DFT results

orthorhombic Ca3SnF2 (space group #63) | AMSET without the carriers' screening of phonons (r²SCAN's bands fitted to HSE06's, with spin-orbit coupling) | share of polar phonons in the pure crystal's scattering of electrons at 600 K: 98 % | ratio of the best axis's peak power factor with electrons at 600 K by AMSET to the worst axis's at that doping: 31.7 | peak power factor with electrons at 600 K by AMSET along the best axis: 27.9 μW/(cm K²) | conductivity with 10¹⁹ electrons per cm³ at 600 K by AMSET: 18 S/cm | mobility with 10¹⁹ electrons per cm³ at 600 K by AMSET: 11 cm²/(V s)
La2O2(O2) (space group P21/m), no spin | r²SCAN0 | volume: 16 Å³ per atom
orthorhombic RbLiCeO3 (space group #63), element: O | r²SCAN, initial state alone | mean initial-state estimate of the O 1s binding energy: 526.10 eV | range of the initial-state estimates of O 1s over the sites: 0.06 eV
monoclinic Mg2InSbN4 (space group #7) | r²SCAN | density: 5.07 g/cm³ | energy above competing phases: 8 meV/atom | cohesive energy: 3.88 eV/atom
Ti5InSb2 (space group I4/mcm), (100) surface | r²SCAN | surface energy: 1.7 J/m²
Cr3N2 (space group R-3c) | r²SCAN (remark: the magnetic order is undecided) | net magnetic moment: 0.4 μB per atom
cubic Sn3Te4 (310) surface (space group #221) | r²SCAN (remark: perhaps lowered by a distortion) | surface energy: 0.1 J/m²
monoclinic YAl7N8 (023) surface (space group #8) | r²SCAN | surface energy: 1.8 J/m²
rock-salt holmium nitride | r²SCAN | formation energy: -2.0 eV per atom [measured: formation enthalpy = -356 kJ/mol (rock salt)]
CsCl-type OsAl (111) surface | r²SCAN | surface energy: 2.7 J/m²
WC-type hafnium monosulfide | PBEsol | density: 10.51 g/cm³ | energy above competing phases: -209 meV/atom | states at Fermi level: 0.06 per eV per atom
CsLuCdTe3 (space group Cmcm) | HSE06 | static dielectric constant: 12
rhombohedral La5Se4Br (space group #166) | r²SCAN, with independent particles | film's extinction coefficient k at 365 nm: 0.42 | film's refractive index n at 365 nm: 1.39
rhombohedral KGdS2 (space group #166) | HSE06 | calculated band gap: 3.3 eV [measured: KGdS2 (R-3m): band gap = 3.76 eV (doped, band edge in photoluminescence excitation)]
hexagonal HoNiCu4 (space group #187) | PBEsol | shear modulus: 61 GPa | Young's modulus: 159 GPa
tetragonal Sr2SbH (space group #123) | HSE06 | calculated band gap: 0.3 eV
orthorhombic ZrFe3Si2 (space group #59), wavelength: 633, thickness: 10 | r²SCAN | least plasma energy over polarisations: 1.50 eV | ratio of the second-greatest to the greatest of the three principal plasma energies: 0.60 | reflectance at 633 nm: 52 % | plasmonic quality −ε1/ε2 at 633 nm: 0.00 | lightness L*: 76 | redness a*: 1
monoclinic La3In5O12 (space group #6) | r²SCANh | net magnetic moment: 0.0 μB per atom
trigonal Zr6ON (11-23) surface (space group #163) | r²SCAN | surface energy: 1.9 J/m²
orthorhombic HfTiZnN (space group #63) | r²SCAN | shear modulus: 114 GPa | Young's modulus: 280 GPa
rhombohedral AlGeTe (space group #166) | r²SCAN+rVV10 | bulk modulus: 32 GPa
monoclinic Cu2CdSiSe3S (space group #8) | DD-r²SCANH with spin-orbit coupling | calculated band gap: 1.8 eV
orthorhombic Ca3Ge2O7 (space group #36) | HSE06 | calculated band gap: 4.5 eV
orthorhombic LiMg3Pb2 (011) surface (space group #72) | r²SCAN | surface energy: 0.5 J/m²